Calculated properties

According to r2SCAN+SOC, the (10-10) surface of Ba2Pt3Zn6 in P-62m (6.8 Å film) has a density of states within about 0.2 eV of the Fermi level of 0.392 states/eV per atom.

At the PET-OMat-S (machine-learned potential) level, rhombohedral Mo₄CoGaSe₂S₆ in R3m, rhombohedral shows a transverse speed of sound in a polycrystal of 2.783 km/s and an elastic Debye temperature of 353.6 K.

At the r²SCAN level, the point defect Hf_Sc (site 1 of 3) in orthorhombic MgSc₃Pt₂ in Pmc2₁, orthorhombic (1 of 12 replaced) shows a lattice constant a of 4.449 Å, a lattice constant b of 8.152 Å, a lattice constant c of 6.601 Å, a mean distance from the doped site to its 3 nearest neighbours of 2.797 Å and a change in volume per atom of -0.347 %.

At the PBEsol level, hexagonal LaPdAs (11-20) in P6₃/mmc, hexagonal (6.5-Å-thick slab) shows a surface energy of 1.34 J/m².

At the HSE06 level, the (0001) surface of Ti3Nb2Al2 in R-3m (6.7 Å film) shows a work function of 3.15 eV.

At the PBEsol level, orthorhombic Mn (001) in Cmcm, orthorhombic (13.1-Å-thick slab) (remark: doubtful) shows a calculated band gap of 0.00 eV. Experimentally, bulk Mn (P4132) has a band gap of 0 eV (a metal, no gap).

According to LDA, orthorhombic AgTaS₃ in Cmcm, orthorhombic has a density of states within about 0.4 eV of the Fermi level of 0.073 states/eV per atom.

At the HSE06 level, a (11-20) thin film of PtPdNi₂ (~8 Å thick) shows a magnetic moment of 0.71 μB per atom.

At the r2SCAN+D3(BJ)-ATM level, tetragonal Zr₂O in P4₂/mnm, tetragonal shows a volume of 15.9 Å³ per atom.

At the PBEsol level, monoclinic Ni₂Pt₂TiSi₃ in P2, monoclinic (remark: doubtful: the cell and its end members may not have kept one structure) shows an energy of mixing from Ni4TiSi3 and Pt4TiSi3 in the Cmm2 structure of 12.59 meV/atom.

At the HSE06 level, a neutral Cd-on-Sn antisite in Ag2CdSnSe4 in Pm (32-atom cell, from the pure elements) (remark: doubtful: it includes the strain energy of another functional's geometry) shows a formation energy of 0.59 eV.

According to vdW-DF-C09, monoclinic HfZrMoO₆ in Cm, monoclinic has a largest spin moment on one atom of 1.570 μB.

According to HISS, LaYO3 in C2/m has a bulk modulus of 138 GPa.

At the r²SCAN level, tetragonal FeCo₅Zn₂ (100) in I4/mmm, tetragonal (9.8-Å-thick slab) shows a work function of 4.86 eV.

At the r2SCAN+D3(BJ) level, a freestanding sheet of monoclinic AgSeO₃ in P2₁/m, monoclinic (1L) shows a cleavage energy of 0.60 J/m².

At the r²SCAN level, orthorhombic V₃GaC (110) in Cmcm, orthorhombic (11.3-Å-thick slab) shows a density of states within about 0.2 eV of the Fermi level of 0.648 states/eV per atom.

At the r2SCAN+rVV10 level, a freestanding sheet of monoclinic Sn₂PtS₆ in C2/m, monoclinic (1L) shows an electron effective mass of 0.75 electron masses.

According to r2SCAN-L, the point defect Ga_Ta in trigonal TaSi₄C₅ in P3m1, trigonal (1 of 4 replaced) (remark: doubtful: it includes the strain energy of another functional's geometry) has a substitution energy of -0.30 eV.

At the HSE06 level, the point defect Ru_Fe (site 1 of 2) in trigonal Sr₂LaFe₃O₉ in P-3m1, trigonal (1 of 9 replaced) shows a net spin moment of the cell of 39 μB and a largest spin moment on one atom of 3.888 μB.

At the PBEsol level, BaRu2Ge2 in Fddd shows a formation energy of -0.46 eV per atom.

According to r2SCAN-L, tetragonal AgSn₄Sb₅ in I4/mmm, tetragonal has a density of states within about 0.4 eV of the Fermi level of 0.508 states/eV per atom.

According to HSE06+D3, monoclinic Li₂H₈AsPC₂O₆ in P2₁, monoclinic has a density of 2.051 g/cm³, a mean distance to the nearest neighbour of 1.298 Å, a lattice constant a of 9.385 Å, a lattice constant b of 4.597 Å, a lattice constant c of 9.376 Å and a β of the conventional cell of 97.21 °.

According to r2SCAN+D3(BJ)-ATM, the point defect Sn_Al in orthorhombic SrAl₂Te₄ in Cccm, orthorhombic (1 of 8 replaced) (remark: doubtful: it includes the strain energy of another functional's geometry) has a substitution energy of 1.56 eV.

According to r2SCAN+SOC, monoclinic W₂Ga₂Al₇ (010) in C2/m, monoclinic (12.2-Å-thick slab) has a density of states within about 0.2 eV of the Fermi level of 0.475 states/eV per atom.

According to MACE-MPA-0 (machine-learned potential), orthorhombic Ru₂Ni₃Si₅ in Cmmm, orthorhombic has a highest zone-centre vibration of the computed cell of 332.5 cm⁻¹.

At the LDA level, the point defect Cl_O in cubic K₂Pb₂O₃ in I2₁3, cubic (1 of 12 replaced) (remark: doubtful: it includes the strain energy of another functional's geometry) shows a substitution energy of 1.55 eV.

According to HISS, orthorhombic ordered Cd₀.₅Zn₀.₅Se₀.₅Te₀.₅ in I2₁2₁2₁, orthorhombic has a calculated widest gap near the Fermi level of 1.932 eV and a calculated gap between filled and empty levels of 1.932 eV.

According to HSE06, the point defect Si_Bi in trigonal Hf₃Zr₃ZnBi₂ in P31m, trigonal (1 of 12 replaced) has a substitution energy of -0.56 eV.

At the rev-vdW-DF2 level, monoclinic ordered HfSe₀.₅S₀.₅Te in C2/m, monoclinic shows an energy of mixing from HfSTe and HfSeTe in the P2/m structure of 2.646 meV/atom.

According to rigid-ion Morse (force field), monoclinic Mg₃ScAlSiO₈ in Cm, monoclinic has a volume of 10.6 Å³ per atom.

According to PBEsol, tetragonal Ta₅RhPt₄ in P4/mmm, tetragonal has a density of states within about 0.2 eV of the Fermi level of 0.631 states/eV per atom.

According to r²SCAN, orthorhombic InAlBP₃ in Imm2, orthorhombic has an electron effective mass of 0.37 electron masses.